[HSE06] VB (Pnma) (remark: without LO-TO splitting): top zone-centre optical mode = 803 cm^-1
[MACE-MPA-0 (machine-learned potential)] AuGeAs2 (C2/m) (remark: without LO-TO splitting): top zone-centre optical mode = 216 cm^-1
[r2SCAN] calcite-type MgCO3, -3% uniaxial strain along [1-100] (remark: without LO-TO splitting): top zone-centre optical mode = 1476 cm^-1 [lab value: unstrained MgCO3 (R-3c): highest zone-centre phonon = 1446 cm⁻¹ (single crystal, Raman)]
[r2SCAN] Pb1 Te4 Zn3 (P-43m) (remark: without LO-TO splitting): top zone-centre optical mode = 156 cm^-1